crystal; symmetry; method; remark; result; experimental value
Ga2S3; Cmc21; DFT-r2SCAN; -; magnetic moment 0.00 μB/atom; -
ferrous perrhenate (FeRe2O8); C2/m; r2SCAN+rVV10; -; "largest atomic moment 3.49 μB; magnetisation 0.29 T; size of the spin polarisation at Fermi level 100 %; lead of parallel spins over the best other order 0.0 meV per magnetic atom"; -
CaLu4N4O; P4/nmm; DFT-r2SCAN; -; magnetic moment 0.00 μB/atom; -
B2Cr3; P4/mbm; DFT-PBE; -; theoretical band gap 0.00 eV; B2Cr3 (phase not stated): band gap 0 eV (metallic, no gap)
Li4Ga3H12(BH4); Pmm2; DFT-r2SCAN; -; "density 1.73 g/cm³; energy above competing phases 32 meV/atom; cohesive energy 2.62 eV/atom"; -
ErRbS2; R-3m; DFT-HSE06; 4f levels left out; theoretical least direct gap 3.94 eV; -
chalcopyrite LiGaTe2; I-42d; r2SCAN+rVV10; -; formation energy -0.72 eV/atom; -
layered lithium niobite; -; DFT-r2SCAN; -; "shear modulus 111 GPa; Young's modulus 273 GPa"; -
BaHfTe3; P63/mmc; DFT-r2SCAN; -; "density 6.61 g/cm³; cohesive energy 4.41 eV/atom; states at Fermi level 0.177 per eV per atom"; -
FeLa5Pb3; P63/mcm; DFT-r2SCAN; -; "density 7.78 g/cm³; energy above competing phases 141 meV/atom; cohesive energy 4.17 eV/atom; states at Fermi level 0.43 per eV per atom"; -
dipotassium hexabromoosmate (K2OsBr6); C2/m; DFT-r2SCAN; -; "density 4.44 g/cm³; energy above competing phases -44 meV/atom; cohesive energy 3.04 eV/atom"; -
K2Pd3S4; Fmmm; DFT-r2SCAN; -; "density 4.12 g/cm³; energy above competing phases -30 meV/atom; cohesive energy 3.70 eV/atom"; -
scandium orthoborate (ScBO3); R32; DFT-r2SCAN; -; volume 10.2 Å³/atom; ScBO3 (R-3c): volume 9.93 Å³/atom (diffraction)
LaMnO4; I41/amd; r2SCAN+U; -; formation energy -2.52 eV/atom; -
HMn2O4; P21; r2SCAN+U; -; formation energy -1.71 eV/atom; -
InRuSc2; P4/mmm; DFT-PBE; -; magnetic moment 0.00 μB/atom; -
Ba2O8P2Sr; R-3m; r2SCAN+rVV10; -; volume 14.0 Å³/atom; -
S4SnZr; P2/m; r2SCAN+rVV10; -; theoretical band gap 0.26 eV; -
Ba2NiSi3; P-62m; DFT-PBE; -; volume 26.9 Å³/atom; -
Tl2LuInTe4; I-42m; DFT-HSE06; -; theoretical band gap 1.48 eV; -
ErTiGe; P4/nmm; DFT-PBE; -; volume 20.7 Å³/atom; volume 20.07 Å³/atom (diffraction)
Li5SSb; R3m; DFT-r2SCAN; -; volume 17.4 Å³/atom; -
CuF6Mn2; C2/m; r2SCAN+U; -; bulk modulus 85 GPa; -
CeCo9Si4; I4/mcm; DFT-PBEsol; -; "density 7.92 g/cm³; states at Fermi level 1.22 per eV per atom"; -